- GaGeO₃ [P3̄1m, #162]: HSEsol average volume per atom 12.2 Å³ per atom
- Na4ThMo4O16 [I41/a]: r2SCAN average volume per atom 15.4 Å³ per atom
- MgCu2 [Fd-3m]: r2SCAN average volume per atom 14.1 Å³ per atom [experiment: volume = 14.42 Å³/atom (diffraction)]
- FeIn₃₁Sn₁₆Se₁₆ [P2, #3]: r2SCAN+rVV10 average volume per atom 32.3 Å³ per atom
- BaHfN₂ [P4/nmm, #129]: r2SCAN+rVV10 average volume per atom 17.7 Å³ per atom
- PrBi₇In₈O₂₄ [P1, #1]: r2SCANh average volume per atom 13.9 Å³ per atom
- Zn₇Rh(O₂)₈ [P1̄, #2]: r2SCAN average volume per atom 9.8 Å³ per atom
- InGa₅N₆ [P3m1, #156]: r2SCAN average volume per atom 12.0 Å³ per atom